Computed values

Sn$_2$Au$_3$Cu$_3$ (space group P$\bar{6}$m2) was studied in PBEsol, where its ΔE$_f$ equals -0.02 eV atom⁻¹.

Within PBE+D3(BJ), Hg$_4$SSe$_2$Te (space group P3m1) is found to have a ΔE$_f$ of -0.12 eV atom⁻¹.

Within rev-vdW-DF2, ZnPbSSe (space group P4/mmm) is found to have a calculated E$_{gap}$ of 0.00 eV.

Within PBE+D3(BJ), ordered MgBr$_{1.5}$I$_{0.5}$ (space group P3m1) (+1.5% uniaxial strain parallel to [11$\bar{2}$0]) is found to have an a of 3.906 Å, a unit-cell parameter c of 12.74 Å, a calculated density of 4.059 g/cm^3, a mean nearest-neighbour distance of 2.712 Å, a distance from iodine to the closest atom in its first coordination shell of 2.854 Å and a longest I–neighbour distance in the first coordination sphere of 2.870 Å.

titanium carbide (space group P6$_3$/mmc) (+1% (10$\bar{1}$0) biaxial strain) was studied in PBEsol, where its unit-cell parameter c equals 4.294 Å, its calculated density equals 4.173 g/cm^3, its mean nearest-neighbour distance equals 2.064 Å, its distance from carbon to the closest atom in its first coordination shell equals 2.064 Å, its longest C–neighbour distance in the first coordination sphere equals 2.147 Å and its lattice strain Δd/d$_0$ of the (10$\bar{1}$0) planes equals -1.170 %. When unstrained TiC (cubic fcc, Fm-3m) is measured, the density is 4.91 g/cm³.

PtNbS$_2$Se$_2$ (space group C2/m) was studied in LDA (remark: doubtful: it includes the strain energy of another functional's geometry), where its ΔE$_f$ equals -0.53 eV atom⁻¹.

ordered W$_{0.5}$Mo$_{0.5}$O$_3$ (space group P42$_1$2) was studied in SevenNet-0 (machine-learned potential), where its lowest zone-center optical phonon frequency (negative if imaginary) equals -185.4 1/cm.

Within LDA, NbTiSi$_4$ (space group Amm2) is found to have a DOS within ~0.2 eV of E$_F$ of 0.445 states/eV per atom.

SnSb$_2$O$_6$ (space group R3) (+0.5% uniaxial strain parallel to [11$\bar{2}$0]) was studied in LDA (remark: doubtful), where its hole effective mass m$_h$* harmonically averaged over directions equals 2.328 m_0.

Within LDA, InAg (space group R$\bar{3}$m) (+3% (0001) biaxial strain) is found to have an atomic volume of 19.8 Å^3/atom.

manganese disilicide (space group I4/mcm) was studied in r2SCAN, where its DOS within ~0.2 eV of E$_F$ equals 0.497 states/eV per atom.

Within EAM (force field), Ni$_3$Pt$_3$Fe$_2$ (space group Pmm2) (+2.4% (001) biaxial strain) is found to have an atomic volume of 12.5 Å^3/atom.

MnCu$_6$O$_8$ (space group Fm$\bar{3}$m) was studied in PBE+U, where its ΔE$_f$ equals -1.11 eV atom⁻¹.

V$_2$NbTiN$_4$ (space group P3m1) was studied in PBEsol, where its DOS within ~0.2 eV of E$_F$ equals 0.458 states/eV per atom.

Within PBE, Ni$_3$CoSi$_8$ (space group C2/m) is found to have an atomic volume of 13.3 Å^3/atom.

RbV4O10 (space group C2/m) was studied in PBE+U, where its ΔE$_f$ equals -2.36 eV atom⁻¹.

ordered Zn$_{0.75}$Hg$_{0.25}$Se (space group Pm) was studied in PBEsol, where its atomic volume equals 23.8 Å^3/atom.

In2GaAlAs4 (space group R3m) (-1.5% uniaxial strain along [0001]) was studied in LDA, where its strain energy per atom equals 1.981 meV per atom and its uniaxial stress (tension positive) equals -1.663 GPa.

niobium phosphide (space group P$\bar{6}$m2) (+1.5% (0001) biaxial strain) was studied in PBEsol, where its a equals 3.340 Å, its unit-cell parameter c equals 3.283 Å, its calculated density equals 6.484 g/cm^3, its mean nearest-neighbour distance equals 2.533 Å, its distance from phosphorus to the closest atom in its first coordination shell equals 2.533 Å and its longest P–neighbour distance in the first coordination sphere equals 2.533 Å. When unstrained NbP (tetragonal, I41md) is measured, the density is 6.5 g/cm³ (298 K).

Within HSE03, ordered Hf$_{0.5}$Zr$_{0.5}$O$_2$ (space group Pc) (P = 7.5 GPa) is found to have a calculated E$_{gap}$ of 5.52 eV.

Within AM05, ordered Ta$_{0.5}$Nb$_{0.5}$ (space group Pm$\bar{3}$m) is found to have a calculated E$_{gap}$ of 0.00 eV.

Mn$_2$ThSi$_2$ (space group I4/mmm) was studied in PBEsol (remark: not the ground state), where its atomic volume equals 16.0 Å^3/atom. Experiment gives it a volume of 16.97 Å³/atom (diffraction).

cubic potassium aluminate was studied in LDA, where its bulk modulus equals 101 GPa.

NbBiSr$_2$O$_6$ (space group P4/mmm) was studied in MACE-MPA-0 (machine-learned potential), where its G$_{VRH}$ equals 48.71 GPa, its aggregate Young's modulus Y (VRH) equals 128.8 GPa, its elastic stiffness constant C$_{11}$ equals 189.8 GPa, its elastic stiffness constant C$_{12}$ equals 122.5 GPa, its elastic stiffness constant C$_{13}$ equals 56.20 GPa and its elastic stiffness constant C$_{33}$ equals 234.1 GPa.

rutile tin dioxide (space group P4$_2$/mnm) was studied in LDA, where its lowest zone-center optical phonon frequency (negative if imaginary) equals 95.08 1/cm.

Within PBEsol, SnZrSrPbO$_6$ (space group P4/mmm) is found to have an atomic volume of 13.8 Å^3/atom.

Within PBEsol, NbTaLi$_2$O$_6$ (space group C2/m) is found to have a distance from niobium to the closest atom in its first coordination shell of 1.945 Å and a longest Nb–neighbour distance in the first coordination sphere of 2.037 Å.

AlCuTi$_2$ (space group Cmmm) (+2.4% uniaxial strain parallel to [100]) was studied in EAM (force field), where its strain energy per atom equals 2.063 meV per atom and its uniaxial stress (tension positive) equals 1.472 GPa.

Within PBEsol, VTiHf$_2$N$_4$ (space group Cmmm) (+1% (001) biaxial strain) is found to have a DOS within ~0.2 eV of E$_F$ of 0.421 states/eV per atom, a spin polarisation near the Fermi level of -9.64 %, a largest atomic spin magnetic moment of 1.128 μB, a strain energy per atom of 3.463 meV per atom and an avg. in-plane stress (+ = tension) of 5.563 GPa.

Within PET-OMat-S (machine-learned potential), ZnCd$_2$S$_3$ (space group I$\bar{4}$m2) (-1.5% (001) biaxial strain) is found to have a strain energy per atom of 2.125 meV per atom and an avg. in-plane stress (+ = tension) of -0.943 GPa.

Within PBEsol, AlGaInLuO$_6$ (space group Cm) (uniaxial ε_[010] = +2.4%, ε$_⊥$ = 0) (remark: doubtful) is found to have a hole effective mass m$_h$* harmonically averaged over directions of 2.232 m_0.

Within r2SCAN, Zn$_4$Cd$_2$S$_3$Te$_3$ (space group Cm) (+2% (001) biaxial strain) is found to have an atomic volume of 26.2 Å^3/atom.